We ran DFT-HSE06 on AlRuNi2C (#123) and found that its wavenumber of the lowest-lying optical phonon at the Brillouin zone centre (negative if imaginary) is 125.1 cm⁻¹.

We ran DFT-PBEsol on Ti4Si3Ge (#10) (+4.5% [100] uniaxial strain, lateral dimensions fixed) and found that its calculated band-gap energy is 0.00 eV.

We ran DD-RSH-CAM on CaSe (#221) and found that its calculated band-gap energy is 1.75 eV. In experiments on CaSe (Fm-3m), the band gap is 3.85 eV.

We ran DFT-r2SCAN on MnIrCoGe (#216) and found that its formation energy per atom is -0.36 eV/atom.

We ran DFT-r2SCAN on Pb3Sn2SSe4 (#160) (-4.5% (0001) biaxial strain) and found that its E(ε) − E(0) is 29.15 meV atom⁻¹ and its mean in-plane normal stress in the tension-positive convention is -3.697 GPa.

When Mg2SiS4 (P-3m1) is calculated with TASK, the electron effective mass is 0.39 mₑ.

We ran DFT-PBEsol on GaAl5P6 (#157) (+0.5% [11-20] uniaxial strain) and found that its calculated Eg^dir is 2.066 eV.

When γ-SeO2 (#26) (-1% (001) biaxial strain) is calculated with r2SCAN+D3(BJ), the hole conductivity effective mass (directional harmonic mean) is 2.513 mₑ, the E(ε) − E(0) is 1.083 meV atom⁻¹ and the mean in-plane normal stress in the tension-positive convention is -0.981 GPa.

We ran MS-B86bl on C3F5AuClN (#11) (remark: doubtful) and found that its hole conductivity effective mass (directional harmonic mean) is 3.454 mₑ.

When ScKS2O8 (#12) (fixed ScAgS2O8 cell) is calculated with HSE06+BSE, the ground-state direct-exciton binding energy is 1.668 eV, the lowest dipole-allowed exciton energy is 5.002 eV, the strong-absorption edge at α = 10 × 10⁴ cm⁻¹ is 4.905 eV, the reflectance at 589 nm is 6.740 % and the refractive index at a wavelength of 589 nm is 1.701. As measured, unstrained ScKS2O8 (phase not stated) has a refractive index of 1.528 (single crystal, at 589 nm, in the basal plane, crystals regarded as uniaxial positive).

When YSc6InN8 (#12) (+1% (001) biaxial strain) is calculated with DFT-r2SCAN, the calculated band-gap energy is 0.82 eV.

We ran DFT-r2SCAN on Fe3ZnGe2 (P6/mmm) and found that its average DOS within approximately ±0.2 eV of the Fermi level is 0.626 states/eV per atom, its spin polarization near the Fermi level is -30.42 % and its max. atomic spin moment ms is 2.254 Bohr magnetons.

We ran DFT-HSE06 on IrNi3Ge2Si2 (#38) and found that its calculated band-gap energy is 0.00 eV.

We ran r2SCAN+D3(BJ) on C9H3BCl4F2N2 (#2) (3 GPa) and found that its calculated band-gap energy is 1.52 eV.

When wurtzite InSb (#186) is calculated with DFT-r2SCAN, the compression modulus is 43 GPa. Experiment gives InSb (zincblende, F-43m) a bulk modulus of 47 GPa.

When TaCu5 (#189) (+3% [0001] uniaxial strain) is calculated with PET-MAD-S 1.6 (machine-learned potential), the atomic volume is 12.9 Å3/atom.

We ran DFT-PBEsol on Ru3Co5 (#25) and found that its formation energy per atom is 0.10 eV/atom.

We ran DFT-PBEsol on RbGaBr6 (#1) (remark: doubtful) and found that its hole conductivity effective mass (directional harmonic mean) is 2.641 mₑ.

We ran DFT-PBEsol on Sn2N2Se (#194) and found that its atomic volume is 15.8 Å3/atom.

We ran DFT-HSE06 on WAs4 (#15) and found that its average DOS within approximately ±0.2 eV of the Fermi level is 0.104 states/eV per atom.

We ran DFT-r2SCAN on CoPd4Zn (#123) (6 GPa) (remark: doubtful: the cell isn't fully relaxed) and found that its average DOS within approximately ±0.2 eV of the Fermi level is 0.646 states/eV per atom, its spin polarization near the Fermi level is -56.02 %, its max. atomic spin moment ms is 2.301 Bohr magnetons and its μ_orb of the most magnetic element is 0.092 Bohr magnetons.

When Co4Al3 (I4/mmm) is calculated with PET-OMat-S (machine-learned potential), the elastic constant C44 is 133.2 GPa and the ν (Hill average) is 0.283.

When InGaZnO4 (R3m) (+4.5% shear strain between [11-20] and [1-100]) is calculated with MGGAC, the calculated Eg^dir is 1.905 eV. Experiment gives unstrained InGaZnO4 (R-3m) a band gap of 3.5 eV (single crystal).

We ran DFT-HSE06 on Sr5CaO6 (#12) (-2% (010) biaxial strain) and found that its atomic volume is 16.2 Å3/atom.

When Cs3RbOI2 (#71) (fixed Cs3RbOBr2 cell) is calculated with DSH, the calculated band-gap energy is 3.78 eV.

We ran DFT-PBEsol on RuCo6Ag3 (P3m1) (remark: without LO-TO splitting) and found that its highest-frequency Γ mode without LO–TO splitting is 305 cm⁻¹.

We ran DFT-PBEsol on KH2PO3S (Cm) (+3% biaxial strain in the (001) plane) and found that its length of lattice vector a is 6.684 Å, its b-axis lattice constant is 6.442 Å, its unit cell dimension c is 5.851 Å, its density is 2.135 g cm⁻³, its avg. NN distance rNN is 1.509 Å and its lattice strain Δd/d0 of the (001) planes is -1.376 %. In experiments on KH2PO3S (Cm), a = 6.549, b = 6.317, c = 5.894 Å (293 K, X-ray diffraction, on the paper's own axes).

We ran TASK on MnTiBr6 (#148) and found that its max. atomic spin moment ms is 4.516 Bohr magnetons.

When SrMnIn3 (#221) (+2% [001] uniaxial strain) is calculated with DFT-r2SCAN, the density is 5.802 g cm⁻³, the avg. NN distance rNN is 2.799 Å, the minimum first-shell distance around Sr is 3.642 Å, the largest Sr–ligand distance in the first coordination shell is 3.679 Å and the mean transverse normal strain is -0.020 %.

When COS (R3m) is calculated with HSE06+D3, the length of lattice vector a is 6.358 Å, the unit cell dimension c is 5.883 Å, the density is 1.453 g cm⁻³, the avg. NN distance rNN is 1.290 Å, the minimum first-shell distance around S is 1.547 Å and the largest S–ligand distance in the first coordination shell is 1.547 Å. In experiments on it, a = 6.21, c = 5.87 Å (F0_2, below 135 K).

When CsRbLa2O4 (#187) (-2% [1-100] uniaxial strain) is calculated with DFT-r2SCAN, the median of the energy distribution of optical transitions is 9.025 eV, the E(ε) − E(0) is 3.419 meV atom⁻¹ and the uniaxial stress (+ tensile, − compressive) is -2.568 GPa.

We ran DFT-PBEsol on Pd8In2SnPbSb4 (Cmmm) and found that its wavenumber of the lowest-lying optical phonon at the Brillouin zone centre (negative if imaginary) is -107.2 cm⁻¹.